At the PET-OMat-S (machine-learned potential) level, SrTi2GeO6 (P4/mmm) (2 GPa) shows a volume per atom of 11.9 Å³ per atom. At the DFT (PBE) level, Pd6Ge2Si (P-62m) (P-62m order with 42% unlike pairs) shows a volume per atom of 15.1 Å³ per atom. According to DFT-LDA, SrHfCu10 (P6/mmm) has a volume per atom of 13.5 Å³ per atom. According to DFT-LDA, ZrTe2 (Pa-3) has a volume per atom of 28.9 Å³ per atom. At the PBE+U level, CuCl (P4/nmm) shows a volume per atom of 23.3 Å³ per atom. Experiment gives CuCl (P63mc) a volume of 21.25 Å³/atom (diffraction). According to SCAN, CdSe (P3121) has a volume per atom of 25.4 Å³ per atom. In experiments on CdSe (P63mc), the volume is 28.05 Å³/atom (diffraction). According to DFT (PBEsol), Co2Pt3Ni3 (Pmmm) has a volume per atom of 12.3 Å³ per atom. According to r2SCAN meta-GGA, Ca2TiRuO6 (I4/m) has a volume per atom of 11.3 Å³ per atom. According to MACE-MPA-0+D3(BJ) (machine-learned potential), ordered Mg0.375Zn0.625O (P3m1) (-1% (11-20) biaxial strain) has a volume per atom of 11.9 Å³ per atom. According to PET-MAD-S 1.6 (machine-learned potential), Zr3Ag3Hg2 (Pmm2) (2 GPa) has a volume per atom of 19.8 Å³ per atom. According to r2SCAN meta-GGA, ScBiAl2O6 (R3) (+2% (0001) biaxial strain) has a volume per atom of 10.7 Å³ per atom. According to DFT (PBEsol), ZrSi (Cmcm) has a volume per atom of 20.1 Å³ per atom. In the lab, it shows a volume of 17.49 Å³/atom (diffraction). At the PET-OMAD-S (machine-learned potential) level, GaAlAs2 (P-4m2) shows a volume per atom of 22.8 Å³ per atom. At the DFT (PBE) level, MgTe (Fm-3m) shows a volume per atom of 26.7 Å³ per atom. In experiments on MgTe (P63mc), the volume is 32.42 Å³/atom (diffraction). At the DFT-LDA level, MoP (P63/mmc) shows a volume per atom of 14.0 Å³ per atom. As measured, MoP (P-6m2) has a volume of 14.35 Å³/atom (diffraction). According to DFT-LDA, Cd4SSe3 (Cm) has a volume per atom of 26.1 Å³ per atom.